Calculated properties

[PBE] Ta2TiSi6 in C222: density of states within about 0.2 eV of the Fermi level = 0.235 states/eV per atom
[PBEsol] TiS2 in Fm-3m, on the lattice of ZrS2 (remark: doubtful): density of states within about 0.2 eV of the Fermi level = 0.983 states/eV per atom
[RPBE] PtNiGeSi in Pm (remark: doubtful: it includes the strain energy of another functional's geometry): formation energy = -0.43 eV per atom
[WC] Pt6FeMn in P4/mmm, no. 123, under biaxial strain of +1.5% in the (100) plane: net magnetic moment = 1.08 μB per atom
[GFN1-xTB (tight binding)] β-silicon nitride in P63/m, no. 176, -0.5% uniaxial deformation along [0001]: volume = 11.3 Å³ per atom [lab value: unstrained Si3N4 (P63/m): volume 10.39 Å³/atom (150 K, diffraction)]
[PBE] L12 PtPd3, at the lattice parameters of Pd3Fe: bulk modulus = 237 GPa
[PBEsol] InPd2 in P63/mmc, no. 194: density of states within about 0.2 eV of the Fermi level = 0.358 states/eV per atom
[PBE] ordered Mg0.5Zn0.5O in R-3m, no. 166: energy relative to the P4/mmm structure = 2.00 meV/atom
[LDA] WC-type niobium nitride, +1% uniaxial deformation along [0001]: computed band gap = 0.00 eV [lab value: unstrained NbN (phase not stated): band gap 0 eV (a metal, no gap)]
[PET-MAD-S 1.6 (machine-learned potential)] TaZr3Si2Ge2 in Pm: bulk modulus = 137 GPa
[rigid-ion Morse (force field)] Zr2CaSrO6 in I-42m, no. 121: lowest optical phonon at the zone centre (negative if imaginary) = -120.0 cm⁻¹
[GFN1-xTB (tight binding)] Mo3WS8, sheet, +1.6% biaxial strain in its plane: computed smallest direct gap = 1.383 eV
[r2SCAN] Al4In2P3As3 in Cm, no. 8: lattice constant a = 13.36 Å, lattice constant b = 4.042 Å, lattice constant c = 11.45 Å, density = 3.893 g/cm³, mean distance to the nearest neighbour = 2.420 Å, β of the conventional cell = 115.3 °
[LDA] spinel magnesium scandium sulfide, starting from the I-42d structure: volume = 20.5 Å³ per atom [lab value: volume 21.43 Å³/atom (diffraction)]
[r2SCAN+D3(BJ)] AgCuF2 in P4/mmm (remark: doubtful): density of states within about 0.2 eV of the Fermi level = 0.352 states/eV per atom
[PBEsol] InAl2As2Sb in Imm2, -3% uniaxial strain along [001], other dimensions held: mean electron effective mass = 0.07 electron masses